Simulation summary

Compound & Symmetry & experiment & Functional & Result \\
\hline
La$_2$Cu$_2$AsO$_2$Se & P4mm & - & r²SCAN & interband ε$_2$ averaged over 800–2500 nm 4.6 \\
Tl$_2$VTe$_3$O$_{12}$ & R$\bar{3}$m & - & r²SCAN & average net Bader charge per Tl atom 0.88 e; average net Bader charge per V atom 2.28 e; average net Bader charge per Te atom 3.48 e; average net Bader charge per O atom -1.21 e \\
Ca$_2$Pd$_4$GaAs$_3$ & P$\bar{4}$m2 & - & r²SCAN & ε′(633 nm) -8.0; absorptive part ε$_2$ of the complex permittivity for 633 nm light 9.8 \\
Sr$_4$CrNb$_3$O$_{12}$ & Im$\bar{3}$m & - & r2SCAN+U & EFG asymmetry (Nb) 0.00; Nb NQCC (absolute value) 7.46 MHz; max. NQR freq. (Nb) 1.24 MHz \\
MnAlO$_4$ & I4$_1$md & - & r2SCAN+U & ε′(633 nm) 5.7; absorptive part ε$_2$ of the complex permittivity for 633 nm light 2.2 \\
SrSc$_2$Se$_4$ & Cmcm & - & r2SCAN+rVV10 & ΔH$_f$ -2.09 eV atom⁻¹ \\
Sr6CaSn(BO3)6 & R-3 & - & r²SCAN & elastic constant C$_{15}$ 9.5 GPa \\
CaMgAg$_4$ & P6/mmm & - & r²SCAN & σ$_{abs}$/V for a small spherical nanoparticle in water at λ = 400–700 nm 44 μm²/μm³; σ$_{abs}$/V for a small spherical nanoparticle in water at λ = 700–1350 nm 2.3 μm²/μm³ \\
Mg4Au3As & R-3m & - & r²SCAN & ΔH$_f$ -0.53 eV atom⁻¹ \\
Ag$_2$In$_2$SiS$_6$ & Cc & - & r²SCAN & K/G 2.17; longitudinal elastic wave velocity (v$_l$) 3.77 km s⁻¹; shear wave velocity 2.01 km s⁻¹; mean sound speed 2.25 km s⁻¹; θ$_{Debye}$ 235 K; amorphous limit of the lattice thermal conductivity 0.53 W m-1 K-1 \\
shortite Na$_2$Ca$_2$(CO$_3$)$_3$ & - & optical gap 6.05 eV (powder, UV cutoff edge in diffuse reflectance) & HSE & calculated band gap 6.66 eV \\
Li$_2$CeCoO$_4$ & I$\bar{4}$2m & - & r2SCAN+U & EFG tensor eigenvalue V$_{zz}$ for Li 0.30 ×10²¹ V/m²; EFG asymmetry (Li) 0.00; Li NQCC (absolute value) 0.292 MHz; max. NQR freq. (Li) 0.146 MHz; EFG tensor eigenvalue V$_{zz}$ for Co 6.66 ×10²¹ V/m²; EFG asymmetry (Co) 0.00 \\